With MACE-MPA-0 (machine-learned potential), we obtain for tetragonal MgHf4N5 (space group I4/m) (-0.75% uniaxial strain along [001]) a cell volume per atom of 11.3 Å^3/atom. Calculations on hexagonal GeO2 (space group P6_3/mmc) with DFT (r2SCAN) yield a cell volume per atom of 20.8 Å^3/atom. When GeO2 (P42/mnm) is measured, the volume is 9.20 Å³/atom (diffraction). With DFT-PBEsol, we obtain for trigonal Mn2Rh3Sb (space group P-3m1) (-1.5% biaxial strain in the (0001) plane) a cell volume per atom of 14.3 Å^3/atom. Calculations on LaCoPb (space group P4/nmm) with DFT (LDA) yield a cell volume per atom of 23.2 Å^3/atom. Calculations on hexagonal TiFeAs (space group P-62m) with OFR2 yield a cell volume per atom of 13.2 Å^3/atom. With r²SCAN-L, we obtain for tetragonal ordered Zn0.2Cd0.8Se (space group I-4) a cell volume per atom of 27.9 Å^3/atom. Calculations on MgZnPbTiO6 (space group R3) with PET-OMat-S (machine-learned potential) yield a cell volume per atom of 11.7 Å^3/atom. With SOGGA, we obtain for cubic VNi5 (space group F-43m) a cell volume per atom of 10.9 Å^3/atom. With rVV10, we obtain for orthorhombic C6H15Cl3CuN2O (space group Pna2_1) a cell volume per atom of 9.6 Å^3/atom. In experiments on it, the volume is 9.76 Å³/atom (93 K, diffraction). With DFT-PBEsol, we obtain for trigonal Mg3Al3Si2TaO14 (space group P321) a cell volume per atom of 10.6 Å^3/atom. Calculations on monoclinic RbAlP (space group C2/m) (+0.8% uniaxial strain along [010]) with hybrid DFT (HSE06) yield a cell volume per atom of 26.1 Å^3/atom. With DFT (r2SCAN), we obtain for tetragonal La2CoGa8 (space group P4/mmm) (-1% uniaxial strain along [100]) a cell volume per atom of 19.6 Å^3/atom. With DFT-PBEsol, we obtain for trigonal Ti4Al2CN (space group P-31m) (at 10 GPa) a cell volume per atom of 12.5 Å^3/atom. Calculations on ZrTe5 (space group Cmcm) (-2% biaxial strain in the (001) plane) with SCAN+rVV10 yield a cell volume per atom of 32.5 Å^3/atom. With DFT (r2SCAN), we obtain for tetragonal ordered Ge0.5Sn0.5Te (space group P4/mmm) a cell volume per atom of 29.5 Å^3/atom. With r²SCAN+rVV10, we obtain for rhombohedral Sc2CoVO6 (space group R3) a cell volume per atom of 10.6 Å^3/atom.